First-principles data

tetragonal Al2AgV (P4/mmm, no. 123) by HSE06 => volume per atom 15.2 Å^3/atom
tetragonal SnHgCuAgTe4 (I-4, no. 82), pressure: 2 GPa by optPBE-vdW => volume per atom 32.0 Å^3/atom
Nb3Mn2Pd (P4/mmm) by PBEsol => volume per atom 14.7 Å^3/atom
tetragonal MoWNbTa (I4/mmm, no. 139) by PBEsol => volume per atom 16.4 Å^3/atom
orthorhombic indium monochloride (Cmcm, no. 63) by rev-vdW-DF2 => volume per atom 29.2 Å^3/atom [experiment: InCl (P213): volume 29.56 Å³/atom (diffraction)]
tetragonal AlCuI4 (I-4, no. 82) by PET-OMAD-S+D3(BJ) (machine-learned potential) => volume per atom 31.6 Å^3/atom
HgAl2Se2 (R-3m) by r²SCAN => volume per atom 28.0 Å^3/atom
orthorhombic ordered In0.75Al0.25Sb (Pmm2, no. 25) by PET-OMat-S (machine-learned potential) => volume per atom 34.8 Å^3/atom
orthorhombic ZrHfCN (Pmm2, no. 25) by r2SCAN+D3(BJ)-ATM+SOC => volume per atom 12.2 Å^3/atom
rhombohedral AlLuLa2O6 (R-3, no. 148) by r²SCAN => volume per atom 12.7 Å^3/atom
In3Ga2AsSb4 (R3m) by PBEsol => volume per atom 30.9 Å^3/atom
CaY3 (Pmm2) by r²SCAN => volume per atom 34.9 Å^3/atom